Measurements on WSi2 (I4/mmm) find a = 3.212, c = 7.88 Å (tetragonal) and a density of 9.87 g/cm³ (tetragonal, theoretical density). With LDA, we obtain for tetragonal WSi2 (space group I4/mmm) a lattice parameter a of 3.185 angstrom, a lattice parameter c of 7.772 angstrom, a density ρ of 10.11 g/cm3, an avg. NN distance rNN of 2.578 angstrom and an average nearest-neighbor distance around Si (CN = 10) of 2.598 angstrom.
With PBE+D3(BJ), we obtain for a freestanding sheet of TiS2 (titanium sulfide) (180°-twisted bilayer, S-on-Ti stacking) a lattice parameter a of 3.365 angstrom, an avg. NN distance rNN of 2.414 angstrom, a distance between the outermost atomic planes of 8.597 angstrom and a vertical separation of the two layer centers of 5.726 angstrom.
In the lab, ScN (Fm-3m) shows a = 4.509 Å (diffraction) and a density of 4.21 g/cm³ (cubic, theoretical (fully dense) density). Calculations on ScN (space group Fm-3m) with LDA yield a lattice parameter a of 4.436 angstrom, a density ρ of 4.488 g/cm3, an avg. NN distance rNN of 2.218 angstrom and an average nearest-neighbor distance around Sc (CN = 6) of 2.218 angstrom.
Calculations on KInOSe (space group Pmm2) with PBEsol yield a lattice parameter a of 3.574 angstrom, a b lattice parameter of 4.177 angstrom, a lattice parameter c of 6.806 angstrom, a density ρ of 4.068 g/cm3, an avg. NN distance rNN of 2.350 angstrom and an average nearest-neighbor distance around In (CN = 2) of 2.117 angstrom.
With PBE+D3(BJ), we obtain for a freestanding sheet of NbOS a lattice parameter a of 3.132 angstrom, an avg. NN distance rNN of 2.216 angstrom and a distance between the outermost atomic planes of 2.724 angstrom.
Calculations on 1T-SnSSe with PBE+D3(BJ) yield a lattice parameter a of 3.754 angstrom, a lattice parameter c of 5.910 angstrom, a density ρ of 5.288 g/cm3, an avg. NN distance rNN of 2.643 angstrom and an average nearest-neighbor distance around Se (CN = 3) of 2.699 angstrom.
With PBE+D3(BJ), we obtain for a freestanding sheet of In2Te3 (indium telluride) a lattice parameter a of 4.208 angstrom, an avg. NN distance rNN of 2.931 angstrom and a distance between the outermost atomic planes of 7.062 angstrom.
With PBE+D3(BJ), we obtain for a freestanding sheet of BiSbSeTe2 a lattice parameter a of 4.210 angstrom, an avg. NN distance rNN of 3.005 angstrom and a distance between the outermost atomic planes of 7.176 angstrom.
With PBEsol, we obtain for Pb2BiTaO6 (space group Amm2) a lattice parameter a of 8.058 angstrom, a b lattice parameter of 6.337 angstrom, a lattice parameter c of 6.499 angstrom, a density ρ of 9.009 g/cm3, an avg. NN distance rNN of 2.066 angstrom and an average nearest-neighbor distance around Pb (CN = 3) of 2.367 angstrom.
With rev-vdW-DF2, we obtain for SnGeSSe (space group Pm) a lattice parameter a of 4.425 angstrom, a b lattice parameter of 3.935 angstrom, a lattice parameter c of 11.07 angstrom, a density ρ of 5.209 g/cm3, an avg. NN distance rNN of 2.593 angstrom and an interaxial angle β in the conventional cell of 90.09 deg.
With r2SCAN+D3(BJ), we obtain for a freestanding sheet of InGaTe2 (indium gallium telluride) (180°-twisted bilayer, Te-on-In stacking) a lattice parameter a of 4.182 angstrom, an avg. NN distance rNN of 2.684 angstrom, a distance between the outermost atomic planes of 14.04 angstrom and a vertical separation of the two layer centers of 8.769 angstrom.
Calculations on Sb2SSeI2 (space group Pmn21) with PBE+D3(BJ) yield a lattice parameter a of 4.082 angstrom, a b lattice parameter of 8.547 angstrom, a lattice parameter c of 10.25 angstrom, a density ρ of 5.651 g/cm3, an avg. NN distance rNN of 2.764 angstrom and an average nearest-neighbor distance around Sb (CN = 3) of 2.689 angstrom.
With LDA, we obtain for MoSiC2 (space group P63mc) a lattice parameter a of 3.070 angstrom, a lattice parameter c of 11.02 angstrom, a density ρ of 5.465 g/cm3, an avg. NN distance rNN of 1.912 angstrom and an average nearest-neighbor distance around Mo (CN = 4) of 2.021 angstrom.
With PBEsol, we obtain for PdTeSe (space group P3m1) a lattice parameter a of 3.901 angstrom, a lattice parameter c of 4.867 angstrom, a density ρ of 8.104 g/cm3, an avg. NN distance rNN of 2.599 angstrom and an average nearest-neighbor distance around Pd (CN = 6) of 2.612 angstrom.
In experiments on KTaO3 (Pm-3m), a = 3.989 Å (perovskite) and the density is 7.022 g/cm³ (cubic perovskite, calculated from crystal structure). With PBE, we obtain for KTaO3 (potassium tantalum oxide) (space group Pm-3m) a lattice parameter a of 4.024 angstrom, a density ρ of 6.829 g/cm3, an avg. NN distance rNN of 2.179 angstrom and an average nearest-neighbor distance around K (CN = 12) of 2.846 angstrom.
Calculations on a freestanding sheet of BiSbSe2Te (bilayer, 0° twist, Se atop Bi) with r2SCAN+D3(BJ) yield a lattice parameter a of 4.159 angstrom, an avg. NN distance rNN of 2.896 angstrom, a distance between the outermost atomic planes of 17.37 angstrom and a vertical separation of the two layer centers of 10.17 angstrom.
With PBE, we obtain for Fe2Pt3PdNi2 intermetallic (space group Pmm2) a lattice parameter a of 3.773 angstrom, a b lattice parameter of 3.839 angstrom, a lattice parameter c of 7.564 angstrom, a density ρ of 13.95 g/cm3, an avg. NN distance rNN of 2.625 angstrom and an average nearest-neighbor distance around Fe (CN = 12) of 2.686 angstrom.
Calculations on a freestanding sheet of WSeTe (180°-twisted bilayer, Te-on-W stacking) with PBE+D3(BJ) yield a lattice parameter a of 3.385 angstrom, an avg. NN distance rNN of 2.603 angstrom, a distance between the outermost atomic planes of 10.15 angstrom and a vertical separation of the two layer centers of 6.633 angstrom.
With PBE, we obtain for Ni2GaAl intermetallic (space group P4/mmm) a lattice parameter a of 4.092 angstrom, a lattice parameter c of 2.929 angstrom, a density ρ of 7.247 g/cm3, an avg. NN distance rNN of 2.516 angstrom and an average nearest-neighbor distance around Ga (CN = 8) of 2.516 angstrom.
As measured, V (Im-3m) has a = 3.025 Å (bcc) and a density of 6.11 g/cm³ (bcc). With PBE, we obtain for bcc V a lattice parameter a of 2.998 angstrom, a density ρ of 6.277 g/cm3, an avg. NN distance rNN of 2.597 angstrom and an average nearest-neighbor distance around V (CN = 8) of 2.597 angstrom.
Calculations on a freestanding sheet of TiSe2 (titanium selenide) (2L, θ = 0°, Se aligned over a deeper Se atom) with PBE+D3(BJ) yield a lattice parameter a of 3.478 angstrom, an avg. NN distance rNN of 2.543 angstrom, a distance between the outermost atomic planes of 9.069 angstrom and a vertical separation of the two layer centers of 5.933 angstrom.